{"compound": "CuAl2-type Ta2Ni", "space_group": "I4/mcm", "method": "EAM (force field)", "volume [Å³ per atom]": 15.4, "measured": "volume 15.69 Å³/atom (diffraction)"}